Crystal	Symmetry	Method	Calculated minimum vertical band gap [eV]	experimental value
InGaP2	P3m1	revPBE+D3(BJ)	0.802	InGaP2 (alloy, F-43m): band gap = 1.9 eV (295 K)